DFT results

r2SCAN meta-GGA gives VPdSi (space group #62) a maximum local magnetic moment of 1.90 μ_B, a saturation magnetic polarisation J_s of 0.00 T, a modulus of the electron spin polarization P(E_F) of 0.0 % and a lowest energy among non-FM spin configurations, referenced to FM of -139 meV per magnetic atom.
r2SCAN meta-GGA predicts that CdMnO3 (space group #62) has a calculated band gap of 1.06 eV.
r2SCAN meta-GGA gives EuNi2P2 (space group #139) an incompressibility of 115 GPa. Experiment gives it a bulk modulus of 147.9 GPa (high-pressure powder XRD).
r2SCAN+rVV10 gives SnReCl8 (space group #3) a ΔE_f of -1.04 eV atom⁻¹.
HSE06 hybrid DFT gives Y2CdSeS3 (space group #166) a calculated minimum direct band gap of 1.83 eV.
r2SCAN+rVV10 gives Pa3Co3Sb4 (space group I-43d) a volume of 20.0 Å³/atom.
r2SCAN+rVV10 gives CsMnFeS3 (space group C2221) a calculated band gap of 0.68 eV.
r2SCAN meta-GGA predicts that Pt2BeAl (space group P4/mmm) has a volume of 12.8 Å³/atom.
r2SCAN meta-GGA gives LuHO (space group P4/nmm) a calculated density of 8.38 g/cc and a cohesive energy of 5.50 eV atom⁻¹.
GGA-PBEsol predicts that Co8TiS8 (space group #225) has a total magnetic moment per atom of 0.00 μ_B/atom.
r2SCAN+U predicts that La2NiCrO6 (space group #2) has a calculated density of 6.86 g/cc and an E_compound − E_competing phases of -7 meV atom⁻¹.
DD-r2SCANH with spin-orbit coupling predicts that Bi3O4F (space group P2/c) has a calculated band gap of 3.96 eV.
r2SCAN+rVV10 predicts that KCN (space group #44) has a calculated minimum direct band gap of 6.28 eV.
r2SCAN meta-GGA predicts that Pd3Sn7Sb2 (space group #164) has a volume of 24.5 Å³/atom.
r2SCAN meta-GGA predicts that Ba2LuOsO6 (space group #225) has a ΔE_f of -2.78 eV atom⁻¹.
r2SCAN+U gives Li3Mo4O8 (space group C2) a total magnetic moment per atom of 0.00 μ_B/atom.
r2SCAN+rVV10 predicts that Ga2Si4O11 (space group P-1) has a calculated density of 3.13 g/cc, an E_compound − E_competing phases of 84 meV atom⁻¹ and a cohesive energy of 6.04 eV atom⁻¹.
AFQMC on cohesion (against r2SCAN) predicts that alpha-LiNH2 has an AFQMC correction to the cohesive energy of 0.05 eV atom⁻¹.
HSE06 hybrid DFT predicts that BaSr2Bi2 (space group #164) has a calculated band gap of 1.35 eV.
r2SCAN meta-GGA gives SmCd3 (space group #194) a ΔE_f of -0.30 eV atom⁻¹.
HSE06 hybrid DFT gives CaSbS2Br (space group #12) a calculated band gap of 2.34 eV.
r2SCAN+U predicts that BaNd2Fe2O7 (space group #136) (remark: 4f levels left out) has a calculated band gap of 2.81 eV.
r2SCAN meta-GGA gives the (101) face of MgRuSi (space group #62) a γ_surf of 1.37 J m⁻².
r2SCAN meta-GGA predicts that Y3Tl5 (space group #63) has a calculated band gap of 0.00 eV.